crystal & space group & case & method & remark & result & expt. \\
\hline
Ca5Sb2Te2 & C2/m & - & r²SCAN & - & formation energy -1.39 eV per atom & - \\
ruarsite (RuAsS) & P21/c & - & r²SCAN+rVV10 & - & density 7.15 g/cm³; energy above competing phases -17 meV/atom; cohesive energy 4.90 eV/atom & density 7.08 g/cm³ (arsenopyrite type, 298 K, X-ray density) \\
Sr3P14 (12-1) & P21/c, #14 & - & r²SCAN & perhaps lowered by a distortion & surface energy 0.36 J/m² & - \\
BiTaO4 & Pnna & - & HSE06 & - & calculated least direct gap 4.50 eV & BiTaO4 (P-1): band gap 3.06 eV (powder, UV-vis diffuse reflectance) \\
Ti6Ga2O & Fm-3m & - & HSE06 & - & calculated least direct gap 0.37 eV & - \\
Ag2In2Se3S & C2, #5 & - & HSE06 with spin-orbit coupling where it matters, at 300 K & - & density-of-states mass of the holes in HSE06 0.59 mₑ & - \\
ZnAlPSe & R3m & - & HSEsol & - & calculated least direct gap 3.07 eV; calculated band gap with spin-orbit coupling 2.70 eV; density 3.97 g/cm³; energy above competing phases 13 meV/atom & - \\
Sr2MgGe2O7 (001) & P-421m, #113 & - & r²SCAN+rVV10 & - & surface energy 1.20 J/m² & - \\
Sr2Au3As & Fmmm, #69 & - & r²SCAN & - & net magnetic moment 0.00 μB per atom & - \\
SbAsS3 & Pnma & - & HSE06+D3 & - & net magnetic moment 0.00 μB per atom & - \\
Mg2ZnTe3 & Cc, #9 & - & HSE06 & - & calculated band gap 2.87 eV & - \\
Bi8Te3 & R-3m & - & Boltzmann equation in the hybrid HSE06+D3 & without scattering by electrons, k-mesh untested; metallic, and in good metals electrons carry most of the heat; the lattice part leaves out scattering by electrons, so may be too high & ratio of the best direction's lattice thermal conductivity to the worst's at 300 K by the Boltzmann equation in HSE06 1.10; lattice thermal conductivity in HSE06 at 300 K in the worst direction 2.65 W/(m K); mean lattice thermal conductivity at 300 K by the Boltzmann equation in HSE06 2.82 W/(m K) & - \\
CuBe2GaTe4 & I-42m, #121 & - & an optimally tuned hybrid (PBE-based) & - & tuned share of exact exchange at short range 31.0 %; spread of the Wannier function that it's tuned on 6.69 Å² & - \\
CaZnOSe & P63mc, #186 & - & r²SCAN & - & density 4.45 g/cm³; energy above competing phases 27 meV/atom; cohesive energy 4.24 eV/atom & - \\
thorium oxytelluride (ThOTe) & P4/nmm, #129 & - & HSE06+D3 & - & mean lattice thermal conductivity with one isotope of each element at 300 K by the Boltzmann equation in HSE06 9.04 W/(m K) & - \\
Ga2Si2O7 & C2/m, #12 & - & HSE06 & - & static dielectric constant 12.2 & - \\
SrPd4P2 & P42/mnm, #136 & - & r²SCAN & - & London penetration depth without defects in r2SCAN, with any correction for spin-orbit coupling 66 nm; coherence length without defects 885 nm; product of λ and the phonons' mean square energy in r2SCAN, with any correction for spin-orbit coupling 151 meV²; logarithmic mean energy of the phonons that couple in r2SCAN, with any correction for spin-orbit coupling 12.7 meV & - \\
Sr2MnMoO6 & P21/c & - & r²SCAN+U & - & calculated least direct gap 1.36 eV & - \\
ErOsGa3 & Pm-3m, #221 & - & r²SCAN & - & ratio of the second-greatest to the greatest of the three principal plasma energies 1; share of sunlight that a flat surface absorbs 48 %; transmittance of daylight through a film 10 nm thick 21 %; plasmonic quality −ε1/ε2 at 300 nm 0.00; reflectance at 300 nm 44 %; contrast of the reflectance between polarisations at 300 nm 0 points & - \\
ordered Hg0.25Zn0.75Te & I-42m, #121 & temperature: 300, mass of: Hg, mass: 65.4 & Boltzmann equation in r²SCAN+rVV10, with Hg's mass set to 65.4 & - & mean lattice thermal conductivity at 300 K by the Boltzmann equation in r2SCAN, with one element's mass changed 5.74 W/(m K); lattice thermal conductivity in its best direction at 300 K by the Boltzmann equation in r2SCAN, with one element's mass changed 5.97 W/(m K); lattice thermal conductivity in its worst direction at 300 K by the Boltzmann equation in r2SCAN, with one element's mass changed 5.29 W/(m K); ratio of the best direction's lattice thermal conductivity to the worst's at 300 K by the Boltzmann equation in r2SCAN, with one element's mass changed 1.13; mean lattice thermal conductivity with one isotope of each element at 300 K by the Boltzmann equation in r2SCAN, with one element's mass changed 5.83 W/(m K); mean width of the phonons, as a share of their frequency, at 300 K by the Boltzmann equation in r2SCAN, with one element's mass changed 1.58 % & - \\
Hf6PtC4 & Cmcm, #63 & - & HSE06 & - & net magnetic moment 0.00 μB per atom & - \\
CaNi3Cu2 & P6/mmm, #191 & - & r²SCAN & - & density 6.92 g/cm³; energy above competing phases 11 meV/atom; cohesive energy 4.05 eV/atom; states at Fermi level 0.71 per eV per atom & - \\
Cs2NiCl5 & P4/mmm, #123 & - & Boltzmann equation in r²SCAN & without scattering by spins & ratio of the best direction's lattice thermal conductivity to the worst's at 300 K by the Boltzmann equation in r2SCAN 1.91; lattice thermal conductivity in its worst direction at 300 K by the Boltzmann equation in r2SCAN 0.46 W/(m K); mean lattice thermal conductivity in r2SCAN at 300 K 0.60 W/(m K) & - \\
MgNi2F6 & P-31m, #162 & - & HSE06 & without scattering by spins & lattice thermal conductivity along a at 300 K by the Boltzmann equation in HSE06 10.15 W/(m K); lattice thermal conductivity along b at 300 K by the Boltzmann equation in HSE06 10.15 W/(m K); lattice thermal conductivity along c at 300 K by the Boltzmann equation in HSE06 7.92 W/(m K); mean lattice thermal conductivity with one isotope of each element at 300 K by the Boltzmann equation in HSE06 9.54 W/(m K); lattice thermal conductivity in its best direction at 300 K by the Boltzmann equation in HSE06 10.15 W/(m K) & - \\